Computed values

Mo₂W (P3̄m1, no. 164) / DFT (LDA) (remark: without LO-TO splitting) / top zone-centre optical mode 243 cm⁻¹
C, sheet, -1.5% biaxial strain in its plane / rSCAN / E_strain 16.76 meV atom⁻¹ / avg. in-plane σ_2D (tension > 0) -7.033 N/m
lanthanum lutetium oxide (LaLuO₃) (P3m1, no. 156) / DFT (PBE) / calculated minimum direct band gap 4.442 eV; vs measured: LaLuO3 (Pnma): optical gap = 5.6 eV (at an unstated temperature, on a single crystal)
rock-salt AgCl (Fm-3m), +2.4% biaxial strain in the (111) plane, other dimensions held / DFT (PBEsol) / effective mass of electrons 0.26 m₀; vs measured: unstrained AgCl (Fm-3m): electron mass = 0.43 m_e